Hf3N6VZr2 in P3m1, (0001) in-plane biaxial strain of -1% by DFT-PBEsol → average volume per atom 11 Å3/atom
Al2NP in R3m, at p = 4 GPa by TM → average volume per atom 14 Å3/atom
F2OSn2 in P42/nmc by DFT-r2SCAN → average volume per atom 17 Å3/atom; vs observed: F2OSn2 (C2/m): volume = 18.87 Å³/atom (diffraction)
GeMg2O4 in I-42d, (001) in-plane biaxial strain of +3% by DFT-r2SCAN → average volume per atom 12 Å3/atom; vs observed: unstrained GeMg2O4 (Fd-3m): volume = 10.01 Å³/atom (diffraction)